{"compound": "NdO₂Rb", "space_group": "R3̄m", "method": "DFT-r2SCAN", "volume per atom [Å3/atom]": 18.9, "expt.": "volume = 18.70 Å³/atom (diffraction)"}
{"compound": "Ag₃Se₄V", "space_group": "P4̄3m", "method": "r²SCAN+rVV10", "volume per atom [Å3/atom]": 28.2}
{"compound": "HgSeSn", "space_group": "P3m1", "method": "r²SCAN+rVV10", "volume per atom [Å3/atom]": 27.5}
{"compound": "N₈Sc₃Zr₅", "space_group": "R3̄m", "method": "DFT-r2SCAN", "volume per atom [Å3/atom]": 11.8}
{"compound": "H₂LiNSr₂", "space_group": "Pnma", "method": "DFT-r2SCAN", "volume per atom [Å3/atom]": 16.8}
{"compound": "O₂₄Sc₇V₉", "space_group": "P1", "method": "r²SCAN+U", "volume per atom [Å3/atom]": 11.1}
{"compound": "Rb₂S₃Si", "space_group": "C2/m", "method": "r²SCAN+rVV10", "volume per atom [Å3/atom]": 29.0, "expt.": "volume = 29.48 Å³/atom (296 K, diffraction)"}
{"compound": "Na3Fe2SbO6", "space_group": "C2/m", "method": "r²SCAN+U", "volume per atom [Å3/atom]": 11.4, "expt.": "volume = 11.28 Å³/atom (298 K, diffraction)"}
{"compound": "F₁₂NiRh₂", "space_group": "P1̄", "method": "r²SCAN+U+rVV10", "volume per atom [Å3/atom]": 12.1}
{"compound": "La3GaO6", "space_group": "Cmc21", "method": "DFT-r2SCAN", "volume per atom [Å3/atom]": 15.8}
{"compound": "Ba₂InLaTe₅", "space_group": "Cmc2₁", "method": "r²SCAN+rVV10", "volume per atom [Å3/atom]": 37.4}
{"compound": "triarsenic acid", "space_group": "P1̄", "method": "r²SCAN+rVV10", "volume per atom [Å3/atom]": 9.9, "expt.": "volume = 10.29 Å³/atom (diffraction)"}
{"compound": "nevskite (BiSe)", "space_group": "P-3m1", "method": "r²SCAN+rVV10", "volume per atom [Å3/atom]": 30.1, "expt.": "BiSe (Fm-3m): volume = 26.87 Å³/atom (diffraction)"}
{"compound": "BaFeKO₃", "space_group": "Cmce", "method": "r²SCAN+U", "volume per atom [Å3/atom]": 17.9, "expt.": "volume = 17.81 Å³/atom (diffraction)"}
{"compound": "Co₂H₃O₉P₃Pb", "space_group": "Cm", "method": "r²SCAN+U", "volume per atom [Å3/atom]": 11.6, "expt.": "Co2H3O9P3Pb (R3m): volume = 11.55 Å³/atom (293 K, diffraction)"}
{"compound": "Cu₂O₂S₂Sr₂Zn", "space_group": "I4/mmm", "method": "DFT-r2SCAN", "volume per atom [Å3/atom]": 15.7}